DFT results

body-centered cubic niobium metal | r²SCAN | average DOS within approximately ±0.2 eV of the Fermi level: 1.469 states/eV per atom | Fermi-surface average of v_F: 5.743 10⁵ m/s | isotropically averaged Drude plasma energy: 9.177 eV | ρ_0λ averaged over transport directions: 3.999 10⁻¹⁶ Ω m² [measured: plasma energy 7.21 eV (from infrared Drude fit, optical), product of resistivity and mean free path 3.72 10⁻¹⁶ Ω m² (the material constant of Mayadas et al.)]
NaCrN2 (space group I-42d, No. 122), -0.8% biaxial strain in the (001) plane | GGA-PBE | lattice constant a: 5.078 Å | cell length c: 8.336 Å | density: 3.183 g/cm^3 | mean nearest-neighbour distance: 1.953 Å | minimum distance from Cr to its nearest neighbors: 1.776 Å | first-shell Cr bond distance (max.): 1.776 Å
YScN2 (space group P4/mmm, No. 123) | WC | K_0: 181 GPa
InAlO3 (space group R3c, No. 161) | GGA-PBE | Debye temperature from elastic constants: 599.9 K
NaLi3C2O6 (space group C2/m, No. 12), at 12 GPa | GGA-PBE | volume: 8.5 Å^3/atom
Zn3O4 (space group Fd-3m, No. 227) | GGA-PBEsol | density: 5.816 g/cm^3 | mean nearest-neighbour distance: 1.968 Å | lattice constant a: 8.407 Å | Zn-site bond distance averaged over the first neighbor shell: 2.011 Å
Sc4In2AlN7 (space group R3m, No. 160), +1.5% uniaxial strain along [0001], other dimensions held | GGA-PBE | E_strain: 2.975 meV per atom | longitudinal stress in uniaxial tension (+) or compression (−): 5.770 GPa
Ta2CoNiSi2 (space group R3m, No. 160), +2.25% shear strain between [11-20] and [1-100] | GGA-PBEsol | calculated band gap: 0.00 eV
FeSe (space group P4/nmm), on the lattice of FeTe | rVV10 | average DOS within approximately ±0.2 eV of the Fermi level: 0.792 states/eV per atom | Fermi-surface average of v_F: 2.344 10⁵ m/s
InGa2P3 (space group P3m1, No. 156) | PET-OMat-S (machine-learned potential) | elastic constant C44: 35.80 GPa | polycrystalline Poisson's ratio ν (Hill average): 0.256 | empirical-model Hv: 6.021 GPa | longitudinal wave speed c_L in a polycrystal: 5.357 km/s | polycrystalline shear wave velocity: 3.069 km/s | Debye temperature from elastic constants: 358.5 K
GdLaRu4Si4 (space group Cmmm), +1% biaxial strain in the (010) plane | GGA-PBEsol | average DOS within approximately ±0.2 eV of the Fermi level: 0.519 states/eV per atom | near-E_F spin polarization: -4.38 % | largest local spin magnetic moment μ_spin: 6.807 Bohr magnetons | E_strain: 3.153 meV per atom | avg. in-plane stress (+ = tension): 3.110 GPa
HfTiSe2Te2, sheet, +2.4% uniaxial strain in its plane, at right angles to a shortest lattice vector, other dimensions held | GGA-PBE | E_vac − E_F: 4.98 eV
Pb2SnTiO6 (space group Fm-3m, No. 225) | GGA-PBEsol | K_0: 176 GPa
MoTiTe4 (space group P4/mmm, No. 123), +1.5% biaxial strain in the (001) plane, other dimensions held | GGA-PBEsol | total magnetic moment per atom: 0.42 μB/atom
TaNbCo6 (space group P4/mmm, No. 123) | GGA-PBE (remark: doubtful: it includes the strain energy of another functional's geometry) | formation energy from the elements: -0.19 eV atom⁻¹
PbSi2N4 (space group I-42d) | MACE-MPA-0 (machine-learned potential) (remark: without LO-TO splitting) | ω_max(Γ): 721 cm-1
Nb2S3Se (space group P3m1, No. 156) | LDA (remark: doubtful: it includes the strain energy of another functional's geometry) | formation energy from the elements: -1.15 eV atom⁻¹
Mn3SnC (space group Pm-3m, No. 221), -2% biaxial strain in the (001) plane | GGA-PBEsol | total magnetic moment per atom: 0.62 μB/atom [measured: unstrained Mn3SnC (cubic antiperovskite, Pm-3m): saturation moment per atom 0.234 μB (powder, 5 K, SQUID magnetization)]
GaBNP (space group P-6m2, No. 187) | PET-OMAD-S+D3(BJ) (machine-learned potential) | volume: 14.1 Å^3/atom
PdNi2ZnSb4 (space group P2/m, No. 10) | MACE-MPA-0 (machine-learned potential) | VRH shear modulus G: 36.38 GPa | VRH Young's modulus: 96.23 GPa
MnFeCo3Ni3 (space group P4mm, No. 99) | SevenNet-l3i5 (machine-learned potential) (remark: without LO-TO splitting) | ω_max(Γ): 257 cm-1
Hf5ZrCN5 (space group P3m1, No. 156), at 8 GPa | MACE-MPA-0 (machine-learned potential) | volume: 11.5 Å^3/atom
GeC, sheet, -0.8% uniaxial strain along a shortest lattice vector | HSEsol | E_vac − E_CBM: 2.49 eV
Na2HCl (space group R-3m, No. 166), -1.6% biaxial strain in the (0001) plane | GGA-PBEsol | lattice constant a: 3.662 Å | cell length c: 18.48 Å | density: 1.914 g/cm^3 | mean nearest-neighbour distance: 2.566 Å | minimum distance from H to its nearest neighbors: 2.513 Å | first-shell H bond distance (max.): 2.513 Å